Computed values

Within PET-MAD-S 1.6 (machine-learned potential), the (100) surface of LaRuPdSi2 (I-4m2) (10.3 Å film) is found to have a surface energy of 1.65 J/m². YAlN2 (P4/mmm) was studied in WC (remark: doubtful: it includes the strain energy of another functional's geometry), where its energy of mixing from YN and AlN in the Fm-3m structure equals 454.5 meV/atom. The (110) surface of MgSc2Fe (P4/mmm) (6.6 Å film) was studied in HSEsol, where its calculated band gap equals 0.00 eV. Within PBEsol, ZrPtNi3Pd (R3m) is found to have a transverse speed of sound in a polycrystal of 2.864 km/s and an elastic Debye temperature of 401.7 K. Ti5Nb3C2N6 (Pm) was studied in HSE12s, where its density of states within about 0.4 eV of the Fermi level equals 0.311 states/eV per atom. Within HISS, the (110) surface of SrLaCoH6 (F-43m) (5.1 Å film) (remark: doubtful) is found to have an electron affinity of 2.48 eV. Within vdW-DF3-opt2, a neutral S interstitial in ordered PtS0.5Se0.75Te0.75 (P1) (24 atoms per supercell, pure elements as reference) (remark: doubtful: it includes the strain energy of another functional's geometry) is found to have a defect formation energy of 1.16 eV. The neutral B interstitial in Zr6N2O (Pnnm) (supercell of 36 atoms) was studied in PBEsol, where its density of states within about 0.4 eV of the Fermi level equals 0.625 states/eV per atom. A neutral Gd monovacancy in GdCu4In (F-43m) (24 atoms per supercell, pure elements as reference) was studied in MACE-MPA-0 (machine-learned potential), where its defect formation energy equals 2.18 eV. Within PBEsol, In-site Fe (site 4 of 4) in In2BAs3 (P3m1) (1 of 16 replaced) (remark: doubtful) is found to have a net spin moment of the cell of 3.075 μB and a largest spin moment on one atom of 2.299 μB. The (110) surface of W3GeSi5 (I4mm) (6.8 Å film) was studied in PBEsol, where its surface energy equals 2.41 J/m². Zr2O (P-31m) was studied in PBEsol, where its density of states within about 0.4 eV of the Fermi level equals 0.530 states/eV per atom. Ta-site La (6-fold site) in ε-TaN (P-62m) (1 of 18 replaced) was studied in HSE06, where its density of states within about 0.4 eV of the Fermi level equals 0.106 states/eV per atom. Within MS-B86bl, Mg3La3Au2In(10-10) surface (P-62m) (film thickness 6.5 Å) is found to have a work function of 2.59 eV. Hf-site vanadium in Ba3Hf2O7 (I4/mmm) (1 of 4 replaced) was studied in WC (remark: doubtful), where its net spin moment of the cell equals 1 μB. In2GaAs2Sb(100) surface (I-4m2) (film thickness 10.7 Å) was studied in HSEsol, where its calculated band gap equals 0.93 eV. Within GAM, Cu-site W in tetragonal SrCuO2 (1 of 8 replaced) is found to have a density of states within about 0.4 eV of the Fermi level of 0.193 states/eV per atom. Sn3Ge8Si (Pmm2) was studied in LDA, where its calculated gap between filled and empty levels equals 0.000 eV. Pb-site Ge (site 3 of 3) in Pb3Sn2S4Se (C2) (1 of 15 replaced) was studied in r2SCAN+SOC (remark: doubtful: it includes the strain energy of another functional's geometry), where its substitution energy equals 0.68 eV. Ta3Ni2 (I4/mmm) was studied in HSE06, where its density of states within about 0.2 eV of the Fermi level equals 0.575 states/eV per atom. Within PBEsol, Sn-site Ca in L12 Pt3Sn (1 of 8 replaced) is found to have a substitution energy of -0.85 eV. LaVO4 (I4_1/a) was studied in HISS+SOC, where its calculated band gap equals 5.51 eV. Experiment gives LaVO4 (P21/c) an optical gap of 3.4 eV (roughly, from a Tauc plot that assumes an indirect gap, at room temperature, by diffuse reflectance, on a polycrystal). Within MS-B86bl, ordered KHfBr0.5Cl2.5 (Amm2) (remark: doubtful) is found to have a density of states within about 0.4 eV of the Fermi level of 0.335 states/eV per atom. Within PET-OMat-S (machine-learned potential), neutral antisite Ti on the vanadium sublattice in Hf2TiV2S10 (P-3m1) (45 atoms per supercell, pure elements as reference) (remark: doubtful: it includes the strain energy of another functional's geometry) is found to have a defect formation energy of -1.46 eV.